Computed values

| formula | symmetry | system | theory | remark | result | experiment |
|---|---|---|---|---|---|---|
| Ba3IrO6 | #12 | ε_biax = -1.2% in the (010) plane | PBEsol | - | average volume per atom 16.3 Å³ per atom | - |
| Hf2S6V | #148 | pressure: 1 GPa | rMGGAC | - | spin polarization P close to the Fermi level 89.00 %; maximum local spin moment 1.269 μ_B | - |
| RuTa8 | #139 | - | PET-OMAD-S (machine-learned potential) | - | second-order elastic constant C44 55.47 GPa; Poisson's ratio ν_H in the Hill approximation 0.370; polycrystalline longitudinal elastic wave velocity v_l 4.008 km/s; transverse acoustic velocity v_T in polycrystalline form 1.821 km/s; Debye temperature Θ_D from the average sound velocity 237.2 K | - |
| beryllium oxide (BeO) | #136 | uniaxial [100] strain of -2% | r²SCAN | - | CBM effective mass 0.58 m_0 | - |
| BBi2Pd6 | #225 | - | PBEsol | - | Poisson's ratio ν_H in the Hill approximation 0.435; polycrystalline longitudinal elastic wave velocity v_l 3.758 km/s; transverse acoustic velocity v_T in polycrystalline form 1.272 km/s; Debye temperature Θ_D from the average sound velocity 170.4 K | - |
| LaOS | #64 | ε_biax = -2.4% in the (010) plane | PBEsol | doubtful | hole effective mass m_h* harmonically averaged over directions 0.996 m_0 | - |
| Nb2S5Se3V2 | #6 | non-spin-polarized | rev-vdW-DF2 | - | average volume per atom 19.0 Å³ per atom | - |
| As2CsMg3PZn | #25 | ε_biax = -1% in the (010) plane | HSE06 | - | calculated band gap 1.65 eV | - |
| AgCuPS4 | I-4 | +1.5% biaxial strain in the (001) plane, other dimensions held | PBEsol | doubtful: the average over energy may be far from the value at the Fermi level itself, and can even change the other way | DOS near E_F (about ±0.2 eV) 0.646 states/eV per atom | - |
| CaGaInMg5 | #15 | lattice fixed to that of CaMg5AlGa | PBEsol | - | bulk modulus 44 GPa | - |
| In4NbRh6Ti | #65 | - | SevenNet-l3i5 (machine-learned potential) | - | average volume per atom 16.8 Å³ per atom | - |
| tetragonal urea (CH4N2O) | - | pressure: 6 GPa | CHGNet 0.3.0+D3(BJ) (machine-learned potential) | - | average volume per atom 7.2 Å³ per atom | CH4N2O (P-421m) at ambient pressure: volume 9.11 Å³/atom (293 K, diffraction) |
| AgCo3Cu2 | #156 | - | PBEsol | - | net magnetization 0.79 μ_B/atom | - |
| Co2CrGaO6 | #146 | ε_biax = -0.8% in the (0001) plane | PBEsol | - | ε_⊥ (normal to the (0001) plane) 0.871 % | - |
| Cu4MoTi5 | #123 | - | PBEsol | without LO-TO splitting | ω_max(Γ) 278 1/cm | - |
| Hg2Mg2SSe3 | #156 | - | MS1 | - | hole effective mass m_h* harmonically averaged over directions 0.170 m_0 | - |
| La4O8Pd | #65 | - | PBEsol | - | CBM effective mass 1.56 m_0 | - |
| Mg2Hg3Zn2S7 | R3m | - | SevenNet-0 (machine-learned potential) | - | bulk modulus 53 GPa | - |
| Nb2PtS6 | #1 | - | BEEF-vdW | doubtful: it includes the strain energy of another functional's geometry | E − E(C2/m ordering) -3.450 meV/atom | - |
| Co3PtV2 | #5 | - | PET-OMat-S (machine-learned potential) | without LO-TO splitting | ω_max(Γ) 300 1/cm | - |
| Ag2Al4CoPt | #99 | - | WC | - | DOS near E_F (about ±0.2 eV) 0.320 states/eV per atom; spin polarization P close to the Fermi level -1.87 %; maximum local spin moment 0.583 μ_B | - |
| InN2STi4 | #187 | ε_biax = -2.4% in the (11-20) plane | PET-OMat-S (machine-learned potential) | - | average volume per atom 13.0 Å³ per atom | - |
| hexagonal SrNiO3 | P63/mmc | at 9 GPa | r2SCAN+rVV10 | - | calculated band gap 1.62 eV | - |
| Ta7Co | Im-3m | on the lattice of V7Co | PBEsol | - | calculated band gap 0.00 eV | - |
| BeCuGaS3 | #9 | - | r²SCAN | - | calculated E_g^dir 2.060 eV | - |
| Pt3Se7TeZr | #156 | uniaxial [11-20] strain of +1.5% | r2SCAN+D3(BJ) | - | DOS near E_F (about ±0.4 eV) 0.246 states/eV per atom; strain-induced change in total energy 1.923 meV/atom; uniaxial stress (+ tensile, − compressive) 1.722 GPa | - |
| Co6Mn | #12 | - | SevenNet-l3i5 (machine-learned potential) | - | bulk modulus 76 GPa | - |
| Pd5Ni | C2/m | on the lattice of Pd5Au | PBEsol | - | DOS near E_F (about ±0.2 eV) 1.737 states/eV per atom; spin polarization P close to the Fermi level -60.19 %; maximum local spin moment 1.020 μ_B | - |
| In2Al4As3Bi3 | P3m1 | - | vdW-DF2 | - | formation enthalpy -0.21 eV atom⁻¹ | - |
| Ba5Hf4O13 | #139 | uniaxial [001] strain of -2% | r²SCAN | - | strain-induced change in total energy 5.071 meV/atom; uniaxial stress (+ tensile, − compressive) -5.288 GPa | - |
| CSiSnTa | #25 | lattice fixed to that of PbSiCSn | PBEsol | doubtful | DOS near E_F (about ±0.2 eV) 0.848 states/eV per atom | - |
| Al2N3Sc | #38 | - | mBJ | - | calculated band gap 3.14 eV | - |